Q: What does r²SCAN give for the (100) surface of HfZrAg [P4/nmm] (6.2 Å film)?
A: The D(E) averaged from about 0.2 eV below to about 0.2 eV above EF is 1.017 states/eV per atom.

Q: What does r²SCAN give for a (010) slab of Pd5CuGa6 [Cmmm] (19.5 Å film)?
A: The work function φ is 4.75 eV.

Q: What does GGA-PBEsol give for CuIn2AsTe2 [I-4m2]?
A: The V/N is 29.2 Å³ per atom.

Task: estimate the GGA-PBEsol result for a (010) slab of Hf3Rh2PdGaAl2 [Amm2] (6.2 Å film).
Answer: calculated bandgap energy 0.00 eV

Q: What does rVV10 give for the Nb_Zr defect in ordered Zr0.5Ti0.5Se2 [P2/m] (1 in 4)?
A: The D(E) averaged from about 0.4 eV below to about 0.4 eV above EF is 0.426 states/eV per atom.

Task: estimate the HSE result for the (11-20) surface of GaAl3PSb3 [R3m] (4.2 Å film).
Answer: calculated minimum direct band gap 2.332 eV

Task: estimate the LDA result for a (001) slab of CoCr2Te4 [C2/m] (11.6 Å film).
Answer: work function φ 4.78 eV

Task: estimate the r²SCAN result for SrPtGa6 [P4/mmm].
Answer: lattice parameter a 4.371 Å and lattice parameter c 8.124 Å

Q: What does GGA-PBEsol give for ordered ZnSe0.25S0.75 [Cm]?
A: The B0 is 75 GPa.

Task: estimate the r²SCAN result for a two-dimensional crystal of GeS (remark: doubtful).
Answer: ionization potential (IP) 6.74 eV

Task: estimate the vdW-DF2 result for a neutral Sn-on-Pd antisite (site 1 of 3) in Pd4NiCuSn2 [Pmmm] (32-atom cell, from the pure elements) (remark: doubtful: it includes the strain energy of another functional's geometry).
Answer: ΔEf 2.83 eV

Q: What does r²SCAN+SOC give for P substituting for Te (next to 1 Ag and 3 Pt) in Pt3Ag3Te8 [R-3m] (1 in 16)?
A: The D(E) averaged from about 0.4 eV below to about 0.4 eV above EF is 0.492 states/eV per atom.

Q: What does HSE give for ScHfN2 [R-3m]?
A: The calculated bandgap energy is 0.00 eV.

Task: estimate the revTPSS result for Ag substituting for Cd (site 3 of 5) in Cd5Zn2Se7 [R3m] (20% Ag).
Answer: calculated energy gap between occupied and unoccupied states 0.000 eV

Q: What does r²SCAN+SOC give for Zn substituting for Al (9-fold site) in La3Cu2Al3 [P21/m] (1 in 12)?
A: The D(E) averaged from about 0.4 eV below to about 0.4 eV above EF is 0.702 states/eV per atom.

Task: estimate the r²SCAN result for SrFe2OSe2 [Pmmn] (remark: not the ground state).
Answer: maximum site-projected spin moment 3.325 μ_B
As measured, it has an ordered moment of 3.46 μB (for Fe, 10 K, neutron powder diffraction).

Q: What does HSE give for the Al_Zn defect in La2Zn2AsSbO2 [P4mm] (1 in 8)?
A: The calculated maximum gap around the Fermi energy is 0.561 eV and the calculated energy gap between occupied and unoccupied states is 0.000 eV.

Q: What does HISS give for the Zn_Ni defect in D011 NiAl3 (1 in 8) (remark: doubtful)?
A: The D(E) averaged from about 0.4 eV below to about 0.4 eV above EF is 0.207 states/eV per atom.

Task: estimate the BEEF-vdW result for Pd3Au3Ag [P63/m].
Answer: D(E) averaged from about 0.4 eV below to about 0.4 eV above EF 0.656 states/eV per atom

Q: What does GGA-PBEsol give for a (11-20) slab of Zr2AlN [R-3m] (9.6 Å film)?
A: The work function φ is 3.24 eV.

Q: What does HSE give for a (10-10) slab of AuAg2In [P-3m1] (13.1 Å film)?
A: The calculated bandgap energy is 0.00 eV.

Task: estimate the optPBE-vdW result for the (001) surface of Sc6Ru5Ge [Immm] (20.2 Å film) (remark: doubtful: it includes the strain energy of another functional's geometry).
Answer: specific surface energy 2.12 J/m²

Q: What does r²SCAN give for Ba2CoB2O6 [C2/m] (remark: not the ground state)?
A: The V/N is 12.5 Å³ per atom.

Task: estimate the r²SCAN result for the Sb_Sn defect (site 1 of 2) in ordered Sn0.75Si0.25O2 [Immm] (1 in 9).
Answer: calculated maximum gap around the Fermi energy 1.710 eV and calculated energy gap between occupied and unoccupied states 0.000 eV